- perovskite NdGaO3: HSE06 (remark: 4f levels left out) theoretical band-gap energy 5.59 eV [experimental value: band gap = 3.8 eV (single crystal)]
- bowieite (Rh2S3): PBE0 volume 15.5 Å^3/atom [experimental value: volume = 15.54 Å³/atom (diffraction)]
- half-Heusler ZrCoSb: MS2 lattice parameter along the a axis 6.040 Å [experimental value: a = 6.068 Å (half-Heusler)]
- NbBr5 in #2: r²SCAN+D3 lattice parameter along the a axis 6.524 Å, unit-cell edge length b 7.106 Å, cell length c 9.663 Å, unit-cell parameter α 108.93 degrees, ∠(a, c) 90.92 degrees, γ 116.13 degrees
- full-Heusler Co2MnSn: BLYP net spin moment 1.26 μB per atom [experimental value: saturation moment per atom = 1.24 μB (low temperature compared to Tc, SQUID magnetometry)]
- AlN in #216: B3LYP highest Γ-point phonon frequency including LO-TO splitting 911 1/cm, zone-centre longitudinal optic mode frequency 911 1/cm [experimental value: zone-centre LO phonon = 897 cm⁻¹ (zincblende)]
- Ba2HgS5 in #62, lattice parameters and atomic positions from r2SCAN+rVV10: G0W0@r²SCAN theoretical band-gap energy 3.26 eV
- zincblende ZnS, geometry optimized with r2SCAN: G0W0@r²SCAN theoretical band-gap energy 3.74 eV [experimental value: band gap = 3.68 eV (cubic, 298 K)]
- cubic BaZrO3 in #221: revPBE+D3 volume 14.9 Å^3/atom [experimental value: volume = 14.73 Å³/atom (diffraction)]
- cementite (Fe3C) in Pnma: HSE06+D3 net spin moment 2.05 μB per atom [experimental value: saturation moment per atom = 1.2 μB (cementite, 291 K, average per Fe atom at 18 C)]
- Ba5Nb4O15 in P-3m1: revPBE (remark: of the electrons alone, at long wavelengths) index of refraction (n) 2.22, birefringence 0.149
- chalcopyrite CdGeAs2: PBE elastic tensor component C33 71.0 GPa, elastic tensor component C44 36.5 GPa, elastic tensor component C66 34.7 GPa [experimental value: C33 = 86.6 GPa (single crystal), C44 = 43.2 GPa (single crystal), C66 = 42.3 GPa (single crystal)]
- NiO in #225: HSEsol optical permittivity ε_opt 5.31 [experimental value: electronic permittivity = 5.43]
- EuF3 in Pnma: vdW-DF2 spin moment at the Eu site 5.93 Bohr magnetons
- Ba2ZnWO6 in #225, geometry optimized with r2SCAN: G0W0@PBE theoretical band-gap energy 4.63 eV
- AuCl3 in P21/c: r2SCAN lattice parameter along the a axis 6.687 Å, unit-cell edge length b 11.167 Å, cell length c 6.555 Å, ∠(a, c) 113.77 degrees [experimental value: a = 6.57, b = 11.04, c = 6.44 Å (X-ray cell quoted from Acta Cryst. 11, on the paper's own axes)]
- AgGaTe2 in I-42d, on the r2SCAN+rVV10 structure: r²SCAN with spin-orbit coupling (remark: by independent particles and with the shift to HSE06's gap) optical permittivity ε_opt 9.32 [experimental value: electronic permittivity = 11.86 (chalcopyrite, in the basal plane)]
- LaNiC2 in Amm2: rVV10 speed of sound for longitudinal waves 5.93 km s⁻¹, shear wave velocity 3.38 km s⁻¹, Debye characteristic temperature 457 K [experimental value: Debye temperature = 450 K (orthorhombic Amm2, ceramic, calorimetric, specific heat)]
- η-TiNi3 in P63/mmc: LAK lattice parameter along the a axis 5.138 Å, cell length c 8.355 Å [experimental value: a = 5.093, c = 8.276 Å (η, D0_24)]
- K3B6O10Br in R3m: r²SCAN0 formation energy from the elements -2.59 eV per atom
- NiAs-type NiS: r²SCAN+D4 (remark: in its own antiferromagnetic order) net spin moment 0.00 μB per atom
- Cr2GaC in #194: r2SCAN cohesive energy per atom 4.46 eV per atom
- cubic Laves phase YRh2: revPBE lattice parameter along the a axis 7.587 Å [experimental value: a = 7.488 Å (C15 Cu2Mg type)]
- Ag3CuS2 in I41/amd: optB86b-vdW lattice parameter along the a axis 8.276 Å, cell length c 12.429 Å [experimental value: a = 8.671, c = 11.757 Å (jalpaite, 298 K)]